DFT results

Sr10As5ClBr4 (R-3m)
functional: PBE
CBM effective mass: 0.22 mₑ

monoclinic LiNaO₂V (Cm, no. 8), +1.5% [010] uniaxial strain
functional: PBE
longest Li–neighbour distance in the first coordination sphere: 1.994 angstrom
mean transverse normal strain: -0.215 %

MgSnN2 (P-6m2)
functional: PBEsol
V/N: 12.9 Å³ per atom

Ge2BiSbS5 (R3m)
functional: optB88-vdW
heat of formation: -0.38 eV/atom

cubic ordered Hf₀.₅Ti₀.₅Ir₂ (F-43m, no. 216)
functional: PET-MAD-S 1.6 (machine-learned potential)
V/N: 16.2 Å³ per atom

Cs2FeGaS4 (C2)
functional: PBE
remark: doubtful
directionally averaged hole effective mass (harmonic mean): 2.895 mₑ

ferroelectric LiO₃Ta (R3c, no. 161)
functional: LDA
theoretical direct gap E_g,dir: 3.793 eV
experimental value: smallest direct gap 4.9 eV (298 K)

orthorhombic Hf₂NbSe₈Ti (Cmm2, no. 35)
functional: rSCAN
density of states within about 0.4 eV of the Fermi energy: 0.463 states/eV per atom

tetragonal Ni₃PdSi₈ (P4/mmm, no. 123)
functional: MACE-MPA-0 (machine-learned potential)
elastic stiffness coefficient c44: 26.49 GPa

ZrH2 (Fm-3m), on the lattice of TiH2
functional: PBEsol
density of states within about 0.2 eV of the Fermi energy: 0.370 states/eV per atom
⟨v_F⟩: 3.066 10⁵ m/s

rhombohedral Cr₃HfNa₂O₈ (R-3m, no. 166)
functional: r2SCAN
largest on-site spin moment: 2.710 μ_B

hexagonal NZr (P6₃/mmc, no. 194)
functional: PBE
remark: doubtful
density of states within about 0.2 eV of the Fermi energy: 0.427 states/eV per atom
⟨v_F⟩: 6.123 10⁵ m/s

tetragonal CoPt₂Si₆ (I4/mmm, no. 139)
functional: PBE
density of states within about 0.2 eV of the Fermi energy: 0.167 states/eV per atom

AlB3N2P2 (P3m1)
functional: LDA
density of states within about 0.2 eV of the Fermi energy: 0.229 states/eV per atom

monoclinic Cr₃MoO₈ (P2/m, no. 10), -0.8% [001] uniaxial strain
functional: PET-OMat-S (machine-learned potential)
total energy per atom referenced to zero strain: 0.228 meV/atom
uniaxial tensile stress (negative in compression): -0.772 GPa

rhombohedral CaMgOS (R3m, no. 160)
functional: HSE06@PBE
remark: doubtful: the cell's symmetry or starting geometry may have kept it from a lower structure
theoretical band-gap energy: 3.29 eV

Bi₂Te₃, 2D sheet
functional: r2SCAN
theoretical direct gap E_g,dir: 1.622 eV

wurtzite AsIn (P6₃mc, no. 186)
functional: PBE
lattice constant a: 4.356 angstrom
cell parameter along the c axis: 7.158 angstrom
mass per unit volume: 5.357 g/cm³
average nearest-neighbor distance: 2.671 angstrom
experimental value: a = 4.274 Å (wurtzite); AsIn (zincblende, F-43m): density 5.667 g/cm³

hexagonal AgCo₃Cu₃Ni (P-6m2, no. 187)
functional: PBE
remark: doubtful: it includes the strain energy of another functional's geometry
heat of formation: 0.23 eV/atom

tetragonal NbRe₂ (I4/mmm, no. 139)
functional: optB88-vdW
elastic stiffness coefficient c33: 452.1 GPa
elastic stiffness coefficient c44: 126.6 GPa
isotropic Poisson ratio (VRH): 0.317
aggregate compressional wave velocity V_P: 5.354 km/s
transverse elastic wave velocity in the polycrystal: 2.769 km/s
Debye temperature from elastic constants: 365.7 K

rhombohedral MoSTe (R3m, no. 160)
functional: HSE06@PBE
theoretical band-gap energy: 0.75 eV

monoclinic PtTaTe₄ (P2/m, no. 10)
functional: r2SCAN+rVV10
density of states within about 0.2 eV of the Fermi energy: 0.564 states/eV per atom

tetragonal ordered Sc₀.₆In₀.₄N (I4/mmm, no. 139), (001)-plane biaxial strain: +3%, cell clamped out of plane
functional: PBE
theoretical band-gap energy: 0.57 eV

hexagonal GaInO₃ (P6₃/mmc, no. 194)
functional: PBE0@PBE
theoretical direct gap E_g,dir: 4.095 eV
experimental value: GaInO3 (β-Ga2O3 type, C2/m): band gap 3.3 eV (approximate)

ScLuO3 (P3m1)
functional: PBEsol
remark: without LO-TO splitting
highest-frequency Γ mode without LO–TO splitting: 550 cm-1

tetragonal ordered Zr₀.₅Ti₀.₅N (P4/mmm, no. 123)
functional: PET-OMat-S (machine-learned potential)
elastic stiffness coefficient c44: 109.7 GPa
isotropic Poisson ratio (VRH): 0.275
aggregate compressional wave velocity V_P: 8.312 km/s
transverse elastic wave velocity in the polycrystal: 4.629 km/s
Debye temperature from elastic constants: 689.6 K

hexagonal NbP (P-6m2, no. 187), (10-10)-plane biaxial strain: -2.25%, cell clamped out of plane
functional: PBEsol
remark: without LO-TO splitting
highest-frequency Γ mode without LO–TO splitting: 400 cm-1
experimental value: unstrained NbP (non-centrosymmetric body-centred tetragonal (NbAs type), I41md): highest zone-centre phonon 389.2 cm⁻¹ (single crystal, 300 K, polarized micro-Raman)

low quartz (O₂Si)
functional: PBEsol
V/N: 12.8 Å³ per atom
experimental value: volume 12.58 Å³/atom (298 K, diffraction)

tetragonal AlO₄Ta (P-4m2, no. 115)
functional: PBEsol
mass per unit volume: 7.710 g/cm³
average nearest-neighbor distance: 1.910 angstrom
lattice constant a: 3.386 angstrom
cell parameter along the c axis: 5.108 angstrom
mean distance between the aluminum site and the 4 closest atoms: 1.910 angstrom
experimental value: AlO4Ta (alumotantite, Pbcn): density 7.47 g/cm³

anatase TiO2 (I41/amd)
functional: HSE03
theoretical band-gap energy: 3.37 eV
experimental value: band gap 3.2 eV (anatase)

rhombohedral C₂SiTi (R3m, no. 160)
functional: LDA
directionally averaged hole effective mass (harmonic mean): 1.395 mₑ

monoclinic Co₂Cs₂Ga₂O₇ (C2/m, no. 12)
functional: PBE+U
heat of formation: -1.71 eV/atom